How well do first-principles methods describe FeCN2 (P63/mmc)?

Volume. Calculations give 10.06 Å³/atom with r2SCAN+rVV10, 10.16 Å³/atom with PBE and 10.2 Å³/atom with r2SCAN. In the lab it is 10.87 Å³/atom (293 K, diffraction).